First-principles data

| Compound | Space group | Case | Theory | Remark | Average volume per atom [Å3/atom] | measured |
|---|---|---|---|---|---|---|
| trigonal Cd$_{3}$PbS$_{3}$Se | P3m1, no. 156 | - | PET-MAD-S 1.6 (machine-learned potential) | - | 28.4 | - |
| rhombohedral K$_{3}$RbSeTe$_{4}$ | R3m, no. 160 | - | MACE-MPA-0 (machine-learned potential) | - | 45.4 | - |
| Sc2Ru2AsP | P-6 | - | MACE-MPA-0 (machine-learned potential) | - | 15.8 | - |
| monoclinic SnSi$_{5}$ | P2$_{1}$/m, no. 11 | (001) biaxial strain, ε = -2% | PBEsol | - | 21.6 | - |
| tetragonal copper(II) oxide (CuO) | P4$_{2}$/mmc, no. 131 | - | WC | - | 10.7 | CuO (C2/c): volume = 10.13 Å³/atom (diffraction) |
| tetragonal hafnium silicon selenide (HfSiSe) | P4/nmm, no. 129 | - | PET-MAD-S 1.6 (machine-learned potential) | - | 18.5 | volume = 18.27 Å³/atom (diffraction) |
| monoclinic ZrSn$_{2}$S$_{6}$ | C2/m, no. 12 | (001) biaxial strain, ε = -2.25% | SevenNet-0+D3(BJ) (machine-learned potential) | - | 21.6 | - |
| tetragonal Fe$_{2}$NiNO | I4mm, no. 107 | - | SevenNet-0 (machine-learned potential) | - | 9.6 | - |
| alpha-germanium(IV) nitride | - | - | LDA | - | 12.2 | - |
| orthorhombic NbRu$_{2}$IrO$_{8}$ | Imm2, no. 44 | at 10 GPa | MACE-MPA-0 (machine-learned potential) | - | 10.9 | - |
| orthorhombic AlBN$_{2}$ | Pmma, no. 51 | - | rev-vdW-DF2 | - | 11.7 | - |
| trigonal SiGe$_{11}$ | P3m1, no. 156 | +1.5% uniaxial strain parallel to [11$\bar{2}$0] | PBE | - | 23.8 | - |
| orthorhombic Ag$_{11}$CuSn$_{4}$ | Amm2, no. 38 | - | PET-OMat-S (machine-learned potential) | - | 19.1 | - |
| tetragonal PbZn$_{2}$PSb | P4mm, no. 99 | - | PET-OMAD-S (machine-learned potential) | - | 24.6 | - |
| rhombohedral ZrTiS$_{4}$ | R$\bar{3}$m, no. 166 | - | PET-OMat-S (machine-learned potential) | - | 18.0 | - |
| tetragonal TaAgCo$_{2}$ | P4/mmm, no. 123 | - | SevenNet-0 (machine-learned potential) | - | 13.9 | - |
| trigonal MoSSe | P$\bar{3}$m1, no. 164 | - | GFN1-xTB (tight binding) | doubtful: it relaxed to a cell whose proportions differ from the given one's by over 8% | 19.1 | - |
| spinel nickel germanate | - | non-spin-polarized | PBEsol | - | 9.8 | - |
| In8Te3Se3S2 | Pm | - | r²SCAN+D3(BJ) | - | 31.2 | - |
| monoclinic In$_{3}$ScN$_{4}$ | Pm, no. 6 | - | CHGNet 0.3.0 (machine-learned potential) | - | 15.8 | - |
| hexagonal tungsten carbide | P$\bar{6}$m2, no. 187 | - | r2SCAN | - | 10.4 | volume = 10.32 Å³/atom (diffraction) |
| trigonal Ta$_{3}$B$_{2}$Si | P$\bar{3}$m1, no. 164 | - | PET-OMAD-S (machine-learned potential) | - | 13.5 | - |
| orthorhombic Si$_{2}$GeO$_{6}$ | C222, no. 21 | at 7.5 GPa | PBEsol | - | 13.8 | - |
| Cu3Au-type Pt$_{3}$In | - | - | LDA | - | 15.7 | volume = 15.86 Å³/atom (diffraction) |
| orthorhombic Pb$_{2}$ZrSnO$_{6}$ | Amm2, no. 38 | - | r2SCAN | - | 14.2 | - |
| wurtzite HgTe | P63mc | - | PBE | - | 36.6 | HgTe (F-43m): volume = 33.70 Å³/atom (diffraction) |
| Ga5P2As2Sb | R3m | +1.5% biaxial strain in the (0001) plane | GFN1-xTB (tight binding) | - | 24.8 | - |
| tetragonal HfTaC$_{2}$ | P4/mmm, no. 123 | - | PW91 | - | 11.9 | - |
| orthorhombic In$_{2}$Ga$_{3}$Sb$_{5}$ | Imm2, no. 44 | -2.4% uniaxial strain parallel to [100] | PET-MAD-S 1.6 (machine-learned potential) | - | 30.9 | - |
| ZrNbN2 | P-6m2 | - | PBE | - | 11.4 | - |
| GeTa4C4Sn | P3m1 | - | MACE-MPA-0 (machine-learned potential) | - | 15.6 | - |
| WVS2Se2 | P3m1 | - | PBE+D3(BJ) | - | 18.2 | - |